According to LDA, SnO2 (tin oxide) [P6222] (remark: doubtful) has a hole conductivity effective mass (directional harmonic mean) of 5.091 m₀. In experiments on LaAlO3 (R-3c), the bulk modulus is 190 GPa. According to GGA-PBEsol, cubic LaAlO3 [Pm-3m] has an incompressibility of 209 GPa. At the GGA-PBE level, Ni3In2S2 shandite (uniaxial [0001] strain of +3%, laterally clamped) shows a DOS near EF (about ±0.2 eV) of 0.521 states/eV per atom, a strain energy per atom of 5.108 meV/atom and a uniaxial stress σ (positive in tension) of 3.196 GPa. According to LDA, Cu3Au-type VIr3 has an E_form of -0.48 eV atom⁻¹. At the GGA-PBEsol level, rhombohedral RbGeI3 (+3% (10-10) biaxial strain) (remark: doubtful: the k-mesh, or the interpolation on it, may be too coarse) shows an electron effective mass of 0.14 m₀. At the r²SCAN level, HgZn2SeTe2 [P3m1] (+3% (10-10) biaxial strain) shows a strain energy per atom of 13.40 meV/atom and a direction-averaged in-plane stress σip (positive for tension) of 2.424 GPa. According to LDA (VWN), bcc Mo has a DOS near EF (about ±0.2 eV) of 0.631 states/eV per atom and a Fermi-surface average of vF of 7.953 10⁵ m/s. At the WC level, SnAl2HfO6 (tin aluminum hafnium oxide) [P4/mmm] shows a hole conductivity effective mass (directional harmonic mean) of 0.381 m₀. At the GFN1-xTB (tight binding) level, In5Al2N7 (indium aluminum nitride) [C2] (-0.8% (001) biaxial strain) shows a strain energy per atom of 0.797 meV/atom and a direction-averaged in-plane stress σip (positive for tension) of -1.008 GPa. According to AM05, CrNbN2 (chromium niobium nitride) [Fd-3m] (remark: doubtful: it includes the strain energy of another functional's geometry) has a configurational energy (P4/mmm ordering taken as zero) of 18.35 meV/atom. At the GGA-PBEsol level, FeOsBi2I2 (iron osmium bismuth iodide) [P2/m] (+3% (100) biaxial strain) shows a volume of 24.6 Å3/atom. According to PET-OMat-S (machine-learned potential), ordered Zr0.25Ti0.75Si0.75Ge0.25 [Pm] (-0.75% (001) biaxial strain) has a strain energy per atom of 1.410 meV/atom and a direction-averaged in-plane stress σip (positive for tension) of -1.885 GPa.